Crystal	Symmetry	System	Method	Remark	Result	measured
covellite CuS	P63/mmc	-	revPBE	-	cell volume per atom 17.9 Å^3/atom	volume = 16.96 Å³/atom (295 K, diffraction)
ε-Cu3Sn	Pmmn	-3% uniaxial strain along [001]	PBEsol	-	maximum distance from Sn to its first-shell neighbors 2.761 Å; average Poisson strain 1.167 %	-
tetragonal ordered SrZr<sub>0.5</sub>Ti<sub>0.5</sub>O<sub>3</sub>	P4/mmm, no. 123	-	AM05	-	cell volume per atom 13.0 Å^3/atom	-
orthorhombic AgCuAl	Imm2, no. 44	at 1.5 GPa	PBEsol	-	cell volume per atom 14.0 Å^3/atom	-
orthorhombic Ca<sub>2</sub>SnTiO<sub>6</sub>	Pmm2, no. 25	-	PBE	-	elastic-constant Debye temperature T<sub>D</sub> 343.3 K	-
trigonal ordered InSe<sub>0.75</sub>S<sub>0.25</sub>	P3m1, no. 156	-	PBE+D3	doubtful: it includes the strain energy of another functional's geometry	enthalpy of formation -0.56 eV per atom	-
hexagonal ordered W<sub>0.5</sub>Mo<sub>0.5</sub>STe	P-6m2, no. 187	+2.25% shear strain between [11-20] and [0001]	MACE-MPA-0+D3(BJ) (machine-learned potential)	without LO-TO splitting	highest phonon wavenumber at q = 0 (without LO–TO splitting) 404 cm^-1	-
tetragonal PbVO<sub>2</sub>Se	P4/mmm, no. 123	-	SevenNet-l3i5 (machine-learned potential)	without LO-TO splitting	highest phonon wavenumber at q = 0 (without LO–TO splitting) 338 cm^-1	-